DFT results

With DFT (r2SCAN), we obtain for RbFeF4 [P4/mmm] a calculated E_gap of 2.43 eV. Calculations on Ag4PdCuSn2 [Pm] ((001) in-plane biaxial strain of +1.5%) with DFT (r2SCAN) yield a calculated E_gap of 0.00 eV. Calculations on PtSn [Pm-3m] (lattice fixed to that of CoSn) with DFT (LDA) yield a calculated E_gap of 0.00 eV. When unstrained PtSn (B8_1, P63/mmc) is measured, the band gap is 0 eV (a metal, no gap). Calculations on zinc-blende GaN [F-43m] with HSE06@PBE yield a calculated E_gap of 2.91 eV. Experimentally, it has a band gap of 3.23 eV (β, 300 K, direct). With DFT (r2SCAN), we obtain for TaWMo2 [P2/m] (-2% biaxial strain in the (001) plane) a calculated E_gap of 0.00 eV. Calculations on B2NP [Cm] (ε_[001] = +2.4%, uniaxial) with PBE+D3 yield a calculated E_gap of 0.00 eV. Calculations on CoMgCr4O8 [F-43m] with hybrid DFT (HSE06) (remark: not the ground state) yield a calculated E_gap of 4.17 eV. Calculations on YSc2InN4 [P2/m] (+1% [001] uniaxial strain, lateral dimensions fixed) with DFT (PBEsol) yield a calculated E_gap of 0.73 eV. Calculations on Fe3Co2Mn [P4/mmm] (-3% biaxial strain in the (001) plane) with DFT (PBEsol) yield a calculated E_gap of 0.00 eV. With DFT (LDA), we obtain for Li4CuAsF3 [P6/mmm] (+2.25% [0001] uniaxial strain, lateral dimensions fixed) a calculated E_gap of 0.00 eV. Calculations on chalcopyrite AgGaSe2 [I-42d] ((001) in-plane biaxial strain of -1.2%) with HSE06@PBE yield a calculated E_gap of 1.29 eV. Experiment gives unstrained AgGaSe2 (I-42d) a band gap of 1.7 eV (optical absorption edge). With DFT (PBEsol), we obtain for RhAgCu2 [Pmm2] a calculated E_gap of 0.00 eV. Calculations on orthorhombic WB (+1.5% [001] uniaxial strain, lateral dimensions fixed) with rev-vdW-DF2 yield a calculated E_gap of 0.00 eV. In the lab, unstrained WB (β, orthorhombic Bf CrB-type, Cmcm) shows a band gap of 0 eV (metallic, no gap). With GW (G0W0@PBE), we obtain for Cs3Bi [Fm-3m] a calculated E_gap of 1.16 eV. Experimentally, it has a band gap of 0.55 eV (β). With TPSS, we obtain for IrGe [Pnma] (+1% equibiaxial strain in (001), other strain components zero) a calculated E_gap of 0.00 eV. Experimentally, unstrained IrGe (Pnma) has a band gap of 0 eV (a metal, no gap). With DFT (r2SCAN), we obtain for In7GaAsSb7 [Cm] a calculated E_gap of 0.00 eV.